DFT results

Pd2OCl2 in I41/amd / r²SCAN+rVV10 / computed band gap 1.1 eV
AlCuSiTe₄ in #82 / r²SCAN+rVV10 / volume 28 Å³ per atom
BaSiF6 in R-3, gap: HSE06 / the Bethe-Salpeter equation (on r²SCAN's bands, from HSE06's gap) / photon energy of the first bright exciton (counted from HSE06's gap) 9.37 eV
FeSeS in #14 / r²SCAN / volume 15 Å³ per atom
Rb2AgF4 in Cmce / r²SCAN / computed band gap 0.6 eV
BiKO₂ in #166 / r²SCAN+rVV10 / energy of formation -1.4 eV per atom
orthorhombic BiF₃ / HSE06 / computed band gap 6.2 eV
OsTc₂C in #156 / r²SCAN / net moment 0.0 μB per atom
PtLiH₂ in #123 / r²SCAN / net moment 0.0 μB per atom
TiGdRbO₄ in #129 / GGA-PBE / net moment 0.0 μB per atom
Pb₂K₂Si₂O₇ in #164 / r²SCAN / volume 16 Å³ per atom
Ni₄Li₃P₄ in #139 / r²SCAN / net moment 0.0 μB per atom
TmCs₃O₃ in #12 / HSE06 (remark: 4f levels left out) / computed band gap 3.7 eV
InCsBr₃ in #14 / HSE06 / computed least direct gap 1.96 eV
Mo₂TaAgS₆ in #8 / HSE06 / volume 20 Å³ per atom
chalcopyrite InLiTe₂ / HSE06 / computed band gap 2.3 eV [experiment: band gap = 1.5 eV (tetragonal, direct)]
CrKS₂ in #166 / r²SCAN+rVV10 / energy of formation -1.3 eV per atom
CoO2H in Pnnm, no spin / r²SCAN+U / bulk modulus 260 GPa
Os₂Ni₂Ta₉C₇ in #139, species: O2 / r²SCAN / energy given off on taking up O2 7.84 eV per molecule / mass that the first step takes up as O2 2.4 %
BiAgP₂S₆ in #163 / HSE06 / computed least direct gap 2.83 eV [experiment: BiAgP2S6 (P-1): band gap = 1.7 eV (powder, 295 K, diffuse reflectance)]
HfI₂Br₂ in #13 / r²SCAN+rVV10 / density 5.39 g/cm³ / energy above competing phases 8 meV/atom / cohesive energy 3.80 eV/atom
CrGaSe₃ in #62 / r²SCAN / density 4.93 g/cm³ / energy above competing phases -26 meV/atom / cohesive energy 3.58 eV/atom
AgRbCsIBr₂ in #62 / HSEsol / net moment 0.0 μB per atom
Zn₂Ag₂Sr in #139 / r²SCAN / lowest plasma frequency of any direction 5.63 eV / highest plasma frequency of any direction 5.92 eV / root-mean-square Fermi velocity 8.08 10⁵ m/s / resistivity times mean free path 12.6 10⁻¹⁶ Ω m² / resistivity times mean free path, along the best axis 11.9 10⁻¹⁶ Ω m² / resistivity times mean free path, along the worst axis 14.3 10⁻¹⁶ Ω m²